Calculated properties

* Al2 B2 N1 P3 [P3m1]: HSE06 computed lowest direct bandgap 0.482 eV
* MgZnPt6 [Fm-3m]: BEEF-vdW electronic density of states near the Fermi level (within about 0.2 eV) 0.980 states/eV per atom
* Cr1 Hf1 Na1 Te4 [Cm], ferromagnetically ordered: MN15-L largest on-site spin moment 3.681 Bohr magnetons
* C₈H₇Cl₄N₂O₂ [P2₁/m], under 3 GPa pressure: rVV10 lowest optical phonon frequency at Γ (imaginary shown as negative) 44.96 cm⁻¹
* Ag1 Ir1 O6 Pd2 [R3]: SevenNet-0 (machine-learned potential) c44 18.75 GPa, Poisson's ratio (Voigt–Reuss–Hill average) 0.415, longitudinal sound velocity vl (polycrystalline) 4.355 km/s, S-wave velocity of the polycrystalline material 1.657 km/s, ΘD (elastic) 243.9 K
* Au5 Cu1 In2 [Pmm2]: MACE-MPA-0 (machine-learned potential) (remark: without LO-TO splitting) top zone-centre optical mode 141 cm⁻¹
* Ru1 Si1 Ta1 [Pnma]: PET-OMat-S (machine-learned potential) formation energy -0.7 eV atom⁻¹
* Co2 Ir1 Pt1 Si4 [Pmmm]: PBEsol formation energy -0.4 eV atom⁻¹
* LiYTi2O6 [R3], +1% uniaxial strain along [11-20], other dimensions held: r2SCAN energy relative to the unstrained structure 0.760 meV/atom, uniaxial tensile stress (negative in compression) 2.644 GPa
* F4 Mn1 Zn1 [P1̄]: r2SCAN (remark: not the ground state) Hill-averaged shear modulus GH 29.57 GPa, VRH-averaged elastic modulus E 80.38 GPa, largest on-site spin moment 4.408 Bohr magnetons, Poisson's ratio (Voigt–Reuss–Hill average) 0.359, longitudinal sound velocity vl (polycrystalline) 5.462 km/s, S-wave velocity of the polycrystalline material 2.561 km/s
* Ba1 Cu2 Mg1 P2 [P3̄m1]: rSCAN (remark: doubtful: it includes the strain energy of another functional's geometry) formation energy -0.7 eV atom⁻¹
* Ni3 Ru1 Y4 [I4/mmm], -1.5% (001) biaxial strain: r2SCAN atomic volume 19 Å3/atom
* In1 Pt1 Si1 [Pnma]: LDA (remark: doubtful: it includes the strain energy of another functional's geometry) formation energy -0.3 eV atom⁻¹
* Mg2 O4 Si1 [I4/mmm]: TM atomic volume 9 Å3/atom; vs lab value: Mg2 O4 Si1 (Pnma): volume 10.36 Å³/atom (295 K, diffraction)
* Ge1 Ta8 [I4/mmm]: HSE06 atomic volume 18 Å3/atom
* C8 Nb3 Si5 [P3m1]: PBEsol computed Eg 0.0 eV
* Ge4 Hf2 Ni4 Ti1 [Immm], under uniaxial strain of -0.8% in the [010] direction: MACE-MPA-0 (machine-learned potential) energy relative to the unstrained structure 0.455 meV/atom, uniaxial tensile stress (negative in compression) -1.244 GPa
* Fe2PdMn6 [C2/m], +1.6% biaxial strain in the (001) plane, other dimensions held: r2SCAN (remark: not the ground state; doubtful) magnetization M 1.2 μ_B/atom
* Ni2 Pt1 Ti1 [P4/mmm], under biaxial strain of +3% in the (001) plane, other dimensions fixed: optB88-vdW mean Fermi speed 1.729 10⁵ m/s
* Al1 Ca1 Cu1 S3 [Cmcm]: r2SCAN atomic volume 18 Å3/atom
* Bi2 Sn1 Zn1 [Pmmn]: HSE06 computed Eg 0.0 eV
* H2 La2 S1 Te1 [P3̄m1], under uniaxial strain of +1% in the [11̄00] direction: WC computed Eg 1.7 eV
* Ni3 Rh2 [Immm], -0.75% (001) biaxial strain: PBEsol d_max from Ni to its first coordination shell 2.611 Å, perpendicular strain ε⊥ along the (001) normal 0.756 %
* In2 O1 Y4 [P2₁/m], under biaxial strain of +2% in the (001) plane, other dimensions fixed: r2SCAN electronic density of states near the Fermi level (within about 0.4 eV) 0.525 states/eV per atom, energy relative to the unstrained structure 7.560 meV/atom, average in-plane normal stress (+ tensile, − compressive) 2.335 GPa
* Pb1 Rb2 S2 [Ibam]: PBEsol me* 1.12 m_e
* As7 Ga6 In1 [R3]: HSE06 crystallographic density Dx 5.302 g/cm3, ⟨dNN⟩ 2.469 Å, a 10.74 Å, c 9.947 Å, average of the 4 shortest interatomic distances from the As site 2.487 Å
* Mn5 Mo2 [I4/mmm]: PBEsol (remark: doubtful; without LO-TO splitting) top zone-centre optical mode 283 cm⁻¹
* Co6 Ga4 Li1 Zn1 [I4/mmm]: r2SCAN computed Eg 0.0 eV
* Ag3 Co3 Cu1 Rh1 [P4̄m2]: LAK (remark: doubtful: it includes the strain energy of another functional's geometry) formation energy 0.4 eV atom⁻¹
* Fe5 Sn1 [Cmmm]: PET-OMat-S (machine-learned potential) formation energy 0.1 eV atom⁻¹
* C5H8F4N2O [C2/c], at 1 GPa: rVV10 (remark: without LO-TO splitting) top zone-centre optical mode 3053 cm⁻¹
* U2Co3Si [P63/mmc]: MACE-MPA-0 (machine-learned potential) atomic volume 14 Å3/atom